Simulation summary

- Ba4AlSi3 [Pmc21]: r2SCAN highest magnetic moment on any atom 0.04 μB, μ_0M 0.02 T, absolute spin polarisation at the Fermi level 20 %
- OsO2Cl [P4/mmm]: r2SCAN highest magnetic moment on any atom 0.43 μB, μ_0M 0.00 T, absolute spin polarisation at the Fermi level 0.0 %, lowest energy among non-FM spin configurations, referenced to FM -11 meV per magnetic atom
- Nb2FeB2 [P4/mbm]: r2SCAN highest magnetic moment on any atom 2.34 μB, μ_0M 0.00 T, absolute spin polarisation at the Fermi level 0.0 %, lowest energy among non-FM spin configurations, referenced to FM -50 meV per magnetic atom
- Ca3NiN [Pm-3m]: r2SCAN highest magnetic moment on any atom 0.38 μB, μ_0M 0.00 T, absolute spin polarisation at the Fermi level 0.0 %, lowest energy among non-FM spin configurations, referenced to FM -11 meV per magnetic atom
- RhZr3Te3 [P63/m]: r2SCAN+rVV10 (remark: the magnetic order is undecided) highest magnetic moment on any atom 0.20 μB, μ_0M 0.07 T, absolute spin polarisation at the Fermi level 5 %, lowest energy among non-FM spin configurations, referenced to FM 3 meV per magnetic atom
- SrMn2Sb2 [P-3m1]: r2SCAN+rVV10 highest magnetic moment on any atom 4.24 μB, μ_0M 0.00 T
- URuB4 [Cmmm]: r2SCAN highest magnetic moment on any atom 1.53 μB, μ_0M 0.00 T, absolute spin polarisation at the Fermi level 0.0 %, lowest energy among non-FM spin configurations, referenced to FM -5 meV per magnetic atom
- CsNiI3 [P63/mmc]: r2SCAN+rVV10 highest magnetic moment on any atom 1.42 μB, μ_0M 0.00 T, lowest energy among non-FM spin configurations, referenced to FM -18 meV per magnetic atom
- MgCrMoO4 [P-4m2]: r2SCAN+U (remark: the magnetic order is undecided) highest magnetic moment on any atom 2.44 μB, μ_0M 0.00 T, lowest energy among non-FM spin configurations, referenced to FM -142 meV per magnetic atom
- MnZn2As2 [P-3m1]: r2SCAN+rVV10 highest magnetic moment on any atom 4.39 μB, μ_0M 0.00 T, lowest energy among non-FM spin configurations, referenced to FM -34 meV per magnetic atom
- CuCrO2 (copper(I) chromite) [Pnma]: r2SCAN+U highest magnetic moment on any atom 2.46 μB, μ_0M 0.00 T, lowest energy among non-FM spin configurations, referenced to FM -4 meV per magnetic atom; vs measured: CuCrO2 (R-3m): ordered moment 2.8 μB (single crystal, for Cr, 5 K, neutron diffraction)
- Rb2ZnF6 [Fm-3m]: r2SCAN highest magnetic moment on any atom 0.44 μB, μ_0M 0.00 T, lowest energy among non-FM spin configurations, referenced to FM -3 meV per magnetic atom
- LaCo2NiB2 [Cmmm]: r2SCAN highest magnetic moment on any atom 0.85 μB, μ_0M 0.00 T, absolute spin polarisation at the Fermi level 0.0 %, lowest energy among non-FM spin configurations, referenced to FM -30.4 meV per magnetic atom
- UCoC2 [P4/nmm]: r2SCAN highest magnetic moment on any atom 1.01 μB, μ_0M 0.00 T, absolute spin polarisation at the Fermi level 0.0 %, lowest energy among non-FM spin configurations, referenced to FM -39 meV per magnetic atom
- Rb2MnBr4 [I4/mmm]: r2SCAN+U+rVV10 highest magnetic moment on any atom 4.51 μB, μ_0M 0.00 T, lowest energy among non-FM spin configurations, referenced to FM -29 meV per magnetic atom
- HfCoH3 [Cmcm]: r2SCAN highest magnetic moment on any atom 1.06 μB, μ_0M 0.00 T, absolute spin polarisation at the Fermi level 0.0 %, lowest energy among non-FM spin configurations, referenced to FM -52 meV per magnetic atom